First-principles data

[PBEsol] W3Si2Ge4 in C2: incompressibility = 203 GPa
[HSE12s] BaSeSO6 in R3, +0.8% (0001) biaxial strain: calculated band gap = 5.80 eV
[PBEsol] In4Ga3P3As4 in R3m, uniaxial strain ε = -3% along [0001]: energy relative to the unstrained structure = 7.808 meV atom⁻¹, uniaxial normal stress (compression negative) = -3.356 GPa
[r2SCAN] TaTe4 in P4/mcc, uniaxial strain ε = +1.6% along [001]: lowest zone-center optical phonon frequency (negative if imaginary) = 30.64 cm⁻¹
[WC] ordered Ba0.5Ca0.5N2 in C2, -2% (001) biaxial strain: DOS within ~0.2 eV of E_F = 0.461 states/eV per atom
[r2SCAN-L] PtAu2Zn in P4mm (remark: doubtful: it includes the strain energy of another functional's geometry): heat of formation = -0.21 eV per atom
[HISS] HfPtAg in I4mm: calculated band gap = 0.00 eV
[HSE06] KMgTeI in P3m1: calculated direct band gap = 3.378 eV, harmonic mean of the directional hole effective masses = 0.497 m_0
[PBEsol] SnGe5Si2 in Pmm2: heat of formation = 0.04 eV per atom
[PBEsol] LiBa2AgAs2 in P-6m2: second-order elastic constant C13 = 26.33 GPa, second-order elastic constant C33 = 63.73 GPa, second-order elastic constant C44 = 30.41 GPa, polycrystalline Poisson's ratio ν (Hill average) = 0.223, polycrystalline P-wave velocity = 3.954 km/s, S-wave velocity of the polycrystalline material = 2.361 km/s
[r2SCAN-L] B2 NiMn, uniaxial strain ε = +0.8% along [110]: mean atomic volume = 12.4 Å³ per atom; vs lab value: unstrained NiMn (Pm-3m): volume = 13.23 Å³/atom (diffraction)
[OFR2] ZrVAl2 in I4/mmm: DOS within ~0.2 eV of E_F = 0.561 states/eV per atom, mean Fermi velocity ⟨v_F⟩ = 4.066 10⁵ m/s